Computed values

SevenNet-0 (machine-learned potential) gives the lanthanum lutetium oxide LaLuO₃ (I4/mcm, #140) (remark: without LO-TO splitting) a highest optical phonon frequency at Γ of 740 cm^-1.

PET-OMat-S (machine-learned potential) gives the copper chromium sulfide CuCrS₂ (P3̄m1, #164) (remark: without LO-TO splitting) a highest optical phonon frequency at Γ of 297 cm^-1.

In the lab, unstrained TiO2 (rutile, P42/mnm) shows a highest zone-centre phonon of 826 cm⁻¹ (single crystal, B2g mode). GFN1-xTB (tight binding) gives rutile TiO₂ ([110], [001] shear strain component = +5.4%) (remark: without LO-TO splitting) a highest optical phonon frequency at Γ of 674 cm^-1.

MACE-MPA-0+D3(BJ) (machine-learned potential) predicts that beta-GaAlO3 (C2/m) (+1.2% biaxial strain in the (010) plane) (remark: without LO-TO splitting) has a highest optical phonon frequency at Γ of 755 cm^-1.

optB88-vdW predicts that B2 InY (in the MgY lattice) (remark: without LO-TO splitting) has a highest optical phonon frequency at Γ of 114 cm^-1.

PBE predicts that a sheet of WTe2 (remark: without LO-TO splitting) has a highest optical phonon frequency at Γ of 240 cm^-1.

PET-OMat-S (machine-learned potential) gives IrCu intermetallic (Cmmm, #65) (remark: without LO-TO splitting) a highest optical phonon frequency at Γ of 231 cm^-1.

PBE+D3(BJ) gives the tungsten chromium oxide WCrO₆ (Pm, #6) (remark: without LO-TO splitting) a highest optical phonon frequency at Γ of 1031 cm^-1.

PET-OMat-S (machine-learned potential) predicts that InB₂As₂P (P3m1, #156) (remark: without LO-TO splitting) has a highest optical phonon frequency at Γ of 741 cm^-1.

rev-vdW-DF2 gives the cadmium chloride CdCl₂ (R3̄m, #166) (+1.5% (0001) biaxial strain) (remark: without LO-TO splitting) a highest optical phonon frequency at Γ of 220 cm^-1.

rVV10 gives GaB2N2P (Cm) (remark: without LO-TO splitting) a highest optical phonon frequency at Γ of 1142 cm^-1.

PBE+D3(BJ) predicts that Hf₂SSe₃ (P3m1, #156) ((0001) biaxial strain, ε_∥ = +2%, ε_⊥ = 0) (remark: without LO-TO splitting) has a highest optical phonon frequency at Γ of 289 cm^-1.

r2SCAN gives marcasite-type RuAs₂ (ε = +1.5% along [010], all other strain components zero) (remark: without LO-TO splitting) a highest optical phonon frequency at Γ of 294 cm^-1.

In the lab, unstrained MgO (rocksalt, Fm-3m) shows a highest zone-centre phonon of 396 cm⁻¹ (single crystal, 300 K, infrared spectroscopic ellipsometry). rigid-ion Morse (force field) predicts that B4 MgO (+1% (101̄0) biaxial strain) (remark: without LO-TO splitting) has a highest optical phonon frequency at Γ of 609 cm^-1.

Experimentally, ScN (Fm-3m) has a highest zone-centre phonon of 340.7 cm⁻¹ (film, spectroscopic ellipsometry). PBEsol predicts that rock salt ScN (Fm3̄m, #225) (-3% (001) biaxial strain) (remark: without LO-TO splitting) has a highest optical phonon frequency at Γ of 401 cm^-1.

SevenNet-l3i5 (machine-learned potential) predicts that the lead aluminum tin oxide PbAl₂SnO₆ (P3̄m1, #164) (remark: without LO-TO splitting) has a highest optical phonon frequency at Γ of 762 cm^-1.